orthorhombic ordered Ca0.5Ba0.5TiO3 [Pmm2] by DFT-HSE06 → calculated minimum direct band gap 3.860 eV
monoclinic ordered W0.25Mo0.75O3 [Pm], (001) in-plane biaxial strain of +2.4%, no out-of-plane cell relaxation by rVV10 → calculated minimum direct band gap 2.560 eV
trigonal Al3PAs2 [P3m1], (0001) in-plane biaxial strain of +2.4%, no out-of-plane cell relaxation by DFT-HSE06 → calculated minimum direct band gap 2.579 eV
monoclinic MnSbSe2I [C2/m], AFM, alternating (001) planes by DFT-HSE06 → calculated minimum direct band gap 1.623 eV, largest on-site spin moment 4.493 μ_B
half-Heusler HfPtGe [F-43m] by GW (G₀W₀@PBE) → calculated minimum direct band gap 1.433 eV
rhombohedral indium(III) sulfide [R-3m], uniaxial [1-100] strain of +2% by HSE06@PBE → calculated minimum direct band gap 1.704 eV [experiment: unstrained In2S3 (β, I41/amd): smallest direct gap 2.03 eV (300 K, optical)]
rhombohedral lithium hexafluoroaurate [R-3], biaxial ε∥ = -0.8%, (0001) plane by DFT-r2SCAN → calculated minimum direct band gap 2.667 eV
Al2PAs [R3m], +1.2% shear strain between [0001] and [1-100] by HSE06@PBE → calculated minimum direct band gap 2.950 eV
hexagonal chromium disilicide, uniaxial ε_[0001] = +3%, ε⊥ = 0 by GW (G₀W₀@PBE) → calculated minimum direct band gap 0.756 eV [experiment: unstrained CrSi2 (P6222): smallest direct gap 0.67 eV (optical absorption)]
tetragonal PbSrTi2O6 (lead strontium titanium oxide) [P4mm], uniaxial [110] strain of -1.5% by DFT-PBE → calculated minimum direct band gap 2.454 eV
Al2InGaO6 [R3] by GW (G₀W₀@PBE) → calculated minimum direct band gap 5.356 eV
Cd2ZnSeTe2 [P3m1], -1.6% biaxial strain in the (10-10) plane by DFT-PBEsol (remark: doubtful: the gap is so narrow that the bands may be crossed or inverted) → calculated minimum direct band gap 0.110 eV
orthorhombic IrPS [Pmn21] by HSE06@PBE → calculated minimum direct band gap 2.600 eV
rhombohedral ordered AlAs0.5Sb0.5 [R3m], biaxial ε∥ = -1.6%, (0001) plane by DFT-r2SCAN → calculated minimum direct band gap 0.869 eV
trigonal ordered W0.5Mo0.5Se1.5Te0.5 [P3m1] by r2SCAN+rVV10 → calculated minimum direct band gap 1.419 eV
trigonal HfSnS4 (hafnium tin sulfide) [P-3m1], biaxial ε∥ = -1.2%, (0001) plane by vdW-DF-cx → calculated minimum direct band gap 1.443 eV
orthorhombic GaAlO3 (gallium aluminum oxide) [Pmn21], (001) in-plane biaxial strain of +1%, no out-of-plane cell relaxation by DFT-PBE → calculated minimum direct band gap 2.260 eV [experiment: GaAlO3 (alloy, R-3c): band gap 6.45 eV (film, XPS energy-loss onset)]
rhombohedral AlBiFe2O6 (aluminum bismuth iron oxide) [R3] by r2SCAN0 → calculated minimum direct band gap 3.937 eV, largest on-site spin moment 4.207 μ_B
ilmenite-type sodium bismuthate(V), [11-20]–[1-100] shear strain: +3.6% by HSE06@PBE → calculated minimum direct band gap 2.653 eV
Mo3S4Se2, two-dimensional crystal, in-plane strain: +1%, biaxial by GFN1-xTB (tight binding) → calculated minimum direct band gap 1.275 eV
GaAlAs2 [P3m1] by HSE06@PBE → calculated minimum direct band gap 1.461 eV
orthorhombic Sc2InN3 (scandium indium nitride) [Immm], biaxial ε∥ = -2.4%, (001) plane by DFT-PBEsol → calculated minimum direct band gap 1.367 eV
trigonal Cd3SnSe3Te [P3m1] by DFT-r2SCAN → calculated minimum direct band gap 0.993 eV
AlBN2 [Amm2] by r2SCAN0 → calculated minimum direct band gap 5.430 eV